DFT results

When CeIr$_5$ (No. 216) is calculated with r2SCAN, the density is 18.10 g/cm^3, the E$_{coh}$ per atom is 6.67 eV per atom and the density of states at the Fermi level is 1.458 per eV per atom.
We ran r2SCAN on α-zinc phosphate (No. 15) and found that its cell volume per atom is 12.9 Å^3/atom. In the lab, it shows a volume of 12.80 Å³/atom (diffraction).
We ran optB86b-vdW on Ho$_2$NBr$_3$ (No. 12) (remark: 4f levels left out) and found that its exfoliation energy per unit area is 17.9 meV/Å², its isolated-layer ionization energy IE (work function if metallic) is 6.05 eV, its calculated smallest direct bandgap minus fundamental bandgap of an isolated layer is 0.43 eV, its calculated band gap increase from bulk to freestanding monolayer is 0.14 eV and its vacuum-level shift from one side of a freestanding layer to the other is 0.00 eV.
We ran PBE on L21 Co$_2$FeGa and found that its E$_{form}$ is -0.22 eV per atom. Experimentally, it has a formation enthalpy of -103 kJ/mol (give or take 0.027, at 298 K, by direct synthesis calorimetry).
When Cs$_4$SrS$_3$ (No. 36) is calculated with r2SCAN, the density is 3.75 g/cm^3, the E$_{hull}$ (compound itself excluded from the hull) is 68 meV per atom and the E$_{coh}$ per atom is 3.14 eV per atom.
We ran r²SCAN+U on CsIn$_2$CrCl$_6$ (No. 8) and found that its cell volume per atom is 30.2 Å^3/atom.
We ran r2SCAN on ReFeAl$_4$ (No. 22) and found that its density is 7.01 g/cm^3, its E$_{hull}$ (compound itself excluded from the hull) is 59 meV per atom, its E$_{coh}$ per atom is 4.70 eV per atom and its density of states at the Fermi level is 0.31 per eV per atom.
We ran HSE06 on Mg$_4$SiN$_4$ (No. 215) and found that its calculated bandgap is 2.79 eV.
We ran r²SCAN+U on RbAuMo$_2$F$_6$ (No. 225) and found that its maximum local moment m$_{max}$ is 1.95 Bohr magnetons, its J$_s$ is 0.03 T, its modulus of the electron spin polarization P(E$_F$) is 0.0 % and its lowest energy among non-FM spin configurations, referenced to FM is -22 meV per magnetic atom.
When PbHgMoO$_5$ (No. 2) is calculated with r2SCAN, the magnetic moment per atom is 0.00 μB per atom.
When Nb$_5$Rh (No. 194) is calculated with PBE, the E$_{form}$ is -0.02 eV per atom.
We ran r2SCAN on CsP$_3$O$_8$ (No. 1) and found that its cell volume per atom is 16.9 Å^3/atom.
We ran PBE on NaVN$_2$ (No. 92) and found that its cell volume per atom is 14.1 Å^3/atom.
When Bi$_2$CdO$_2$Se$_2$ (No. 137) is calculated with r²SCAN+rVV10, the density is 8.30 g/cm^3, the E$_{hull}$ (compound itself excluded from the hull) is 16 meV per atom and the E$_{coh}$ per atom is 3.49 eV per atom.
When Ag2HgO2 (P43212) is calculated with r2SCAN, the cell volume per atom is 16.2 Å^3/atom. Measurements on it find a volume of 16.05 Å³/atom (diffraction).
When KCuSe (No. 194) is calculated with DD-r²SCANH with spin-orbit coupling, the DD-r²SCANH E$_g$(min. direct) − E$_g$(fundamental) is 0.00 eV.
We ran r2SCAN on tetragonal Mg2Ni5ZnB (magnesium nickel zinc boride) (I4/mmm) and found that its magnetic moment per atom is 0.00 μB per atom.
When Ca$_2$Os$_3$B$_5$ (No. 5) is calculated with r2SCAN, the E$_{form}$ is -0.44 eV per atom.
We ran HSE06 on B6S (R-3m) and found that its calculated minimum direct band gap is 2.97 eV.
When Lu$_2$RuZn (No. 225) is calculated with PBE, the magnetic moment per atom is 0.00 μB per atom.
We ran r²SCAN+U on barium gallate (No. 46) and found that its magnetic moment per atom is 0.00 μB per atom.
We ran PBE on Fe$_2$MnSn (No. 63) and found that its maximum local moment m$_{max}$ is 2.74 Bohr magnetons, its J$_s$ is 1.46 T, its modulus of the electron spin polarization P(E$_F$) is 9 % and its lowest energy among non-FM spin configurations, referenced to FM is 47 meV per magnetic atom. As measured, Fe2MnSn (P63/mmc) has a saturation moment per atom of 1.468 μB (polycrystal, 10 K).
When LiTiCu$_2$ (No. 225) is calculated with r2SCAN, the E$_{form}$ is 0.04 eV per atom.
When Ga$_7$Sb$_5$Te$_3$ (No. 160) is calculated with HSE06, the calculated minimum direct band gap is 0.90 eV.